SnSb4Te7 in P-3m1 was studied in LDA, where its average volume per atom equals 31.1 Å3/atom. Fe2Pd3Au in P4/mmm was studied in r²SCAN+rVV10, where its average volume per atom equals 14.4 Å3/atom. Within PET-OMAD-S (machine-learned potential), CsAgAsCl6 in C2 (uniaxial strain ∥ [001]: +0.5%) is found to have an average volume per atom of 32.5 Å3/atom. Ge5Si2C in P3m1 was studied in LAK, where its average volume per atom equals 20.3 Å3/atom. WIr in P4/nmm was studied in HSE06, where its average volume per atom equals 14.9 Å3/atom. Experiment gives WIr (Pmma) a volume of 14.78 Å³/atom (diffraction). Within PBEsol, SbScO3 in R3m is found to have an average volume per atom of 14.5 Å3/atom. Zr2TiCo6Sn3 in Immm was studied in PBEsol, where its average volume per atom equals 14.5 Å3/atom. AuSnBi in F-43m was studied in rev-vdW-DF2, where its average volume per atom equals 28.3 Å3/atom. double perovskite Ba2HoSbO6 was studied in OFR2 (remark: not the ground state), where its average volume per atom equals 14.9 Å3/atom. alpha-cristobalite GeO2 in P41212 (+2% biaxial strain in the (110) plane) was studied in PET-OMAD-S (machine-learned potential), where its average volume per atom equals 15.2 Å3/atom. As measured, unstrained GeO2 (P42/mnm) has a volume of 9.21 Å³/atom (diffraction). Within TPSS, chalcopyrite CdSiSb2 is found to have an average volume per atom of 30.8 Å3/atom. Within MACE-MPA-0 (machine-learned potential), NbO-type MoN is found to have an average volume per atom of 12.0 Å3/atom. In the lab, MoN (P63mc) shows a volume of 10.01 Å³/atom (diffraction). Within MACE-MPA-0 (machine-learned potential), Ni3Si in Pm-3m is found to have an average volume per atom of 10.8 Å3/atom. Within BEEF-vdW, ZrAl in P4/mmm is found to have an average volume per atom of 19.3 Å3/atom. Within GFN1-xTB (tight binding), Al4BP5 in R3m is found to have an average volume per atom of 19.6 Å3/atom. GaAl3N4 in P-43m (+0.75% biaxial strain in the (001) plane) was studied in vdW-DF2, where its average volume per atom equals 11.4 Å3/atom. BaSnF6 in R-3m was studied in PET-MAD-S 1.6 (machine-learned potential), where its average volume per atom equals 15.1 Å3/atom. Within r2SCAN, Y2Rh2Sb in Immm is found to have an average volume per atom of 21.1 Å3/atom. TiV2C in Cmcm was studied in PBEsol, where its average volume per atom equals 11.2 Å3/atom. InAl3Bi4 in Cm was studied in HSE06, where its average volume per atom equals 33.5 Å3/atom. Within optB88-vdW, Cs2GeS3 in C2/m is found to have an average volume per atom of 34.0 Å3/atom. Within PBEsol, TaSi in Pnma (uniaxial strain ∥ [001]: +0.5%) is found to have an average volume per atom of 15.1 Å3/atom. L12 Ni3Pd in Pm-3m was studied in HSE06, where its average volume per atom equals 12.8 Å3/atom. Within LDA, YPt2Al3 in P6/mmm is found to have an average volume per atom of 16.8 Å3/atom. Ba2F5 in Ibam was studied in optB88-vdW, where its average volume per atom equals 17.4 Å3/atom. HfPbO4 in Pmmm was studied in PBEsol, where its average volume per atom equals 13.3 Å3/atom. HfIn5Pt4 in C2/m was studied in MACE-MPA-0 (machine-learned potential), where its average volume per atom equals 20.7 Å3/atom. MAX-phase V2GaC (uniaxial strain ∥ [11-20]: +3.6%) was studied in PBEsol, where its average volume per atom equals 11.8 Å3/atom. Within optB88-vdW, K3Ta2SbO9 in P-3m1 is found to have an average volume per atom of 12.9 Å3/atom. KNaLi2Be4P4 in C2/m was studied in PET-OMAD-S (machine-learned potential), where its average volume per atom equals 16.0 Å3/atom. Within PBEsol, Ru2Si in Fm-3m (under 12 GPa pressure) is found to have an average volume per atom of 13.7 Å3/atom. Within r2SCAN, AgAlS2 in P-4m2 is found to have an average volume per atom of 21.2 Å3/atom. Measurements on AgAlS2 (P3m1) find a volume of 18.14 Å³/atom (diffraction).